DFT results

According to DFT (PBEsol), delafossite CuInO2 (R-3m) (-1% biaxial strain in the (10-10) plane) has an elastic strain energy of 2.606 meV/atom and a mean in-plane stress σ_∥ (positive = tensile) of -2.776 GPa.
According to HSE03, tetragonal VNbO4 (P-4m2, no. 115) (in the LuNbO4 lattice) has a largest local magnetic moment (spin contribution) of 1.556 Bohr magnetons.
According to DFT-LDA, TaWS2Se2 (P3m1) (-0.5% biaxial strain in the (0001) plane) has a DOS within ~0.4 eV of E_F of 0.343 states/eV per atom.
At the DFT (PBEsol) level, HfO2 (Pca21) (+2.4% uniaxial strain along [100], other dimensions held) shows a mean nearest-neighbor separation of 2.062 Å, a smallest first-neighbour distance of oxygen of 2.034 Å and a longest O bond length in the first coordination shell of 2.300 Å.
At the rigid-ion Morse (force field) level, tetragonal calcium titanate perovskite (-3% strain along [110], no Poisson relaxation) shows an elastic strain energy of 9.862 meV/atom and a tension-positive uniaxial stress of -9.785 GPa.
According to DFT (PBE), a 2D form of ordered As2S1.5Se1.5 (-1% in-plane biaxial strain) has an elastic strain energy of 1.512 meV/atom and a mean in-plane 2D stress (positive = tensile) of -0.507 N/m.
According to rSCAN, a 2D form of ordered MoS0.5Se1.5 (+0.75% in-plane biaxial strain) (remark: doubtful) has an electron affinity of 4.47 eV.
According to DFT (PBEsol), hexagonal TaNb2C3 (P-6m2, no. 187) has a crystal density of 8.632 g cm⁻³, a mean nearest-neighbor separation of 2.129 Å, a length of lattice vector a of 3.687 Å, a c of 13.16 Å and a ⟨d_NN⟩ (C site, 4-fold coordination) of 2.144 Å.
At the SevenNet-l3i5 (machine-learned potential) level, tetragonal niobium arsenide (NbAs) (I4_1md, no. 109) shows an incompressibility of 178 GPa. In the lab, it shows a bulk modulus of 180 GPa (tetragonal, high-pressure XRD).
At the DFT (PBEsol) level, hexagonal W9Zr (P-6m2, no. 187) shows a DOS within ~0.2 eV of E_F of 1.014 states/eV per atom.
At the GW (G0W0@PBEsol) level, trigonal mercury telluride (HgTe) (P3_221, no. 154) shows a theoretical bandgap energy of 1.08 eV. As measured, HgTe (F-43m) has a band gap of 0.0 eV (300 K).
According to MACE-MPA-0 (machine-learned potential), tetragonal TiTaO4 (P-42_1m, no. 113) has a volume of 11.5 Å³ per atom.
At the PBE+U level, rhombohedral KCr4V3O12 (R-3, no. 148) shows a length of lattice vector a of 10.94 Å and a c of 6.120 Å.
At the PET-OMAD-S (machine-learned potential) level, hexagonal WO3 (P6/mmm) shows a volume of 15.1 Å³ per atom. Experiment gives WO3 (P6/mmm) a volume of 14.99 Å³/atom (diffraction).
At the DFT-LDA level, tetragonal PbSnSSe (P4/mmm, no. 123) (remark: without LO-TO splitting) shows a highest Γ-point phonon frequency of 118 cm-1.
At the r2SCAN+rVV10 level, trigonal WHfSTe3 (P3m1, no. 156) shows a theoretical bandgap energy of 0.00 eV.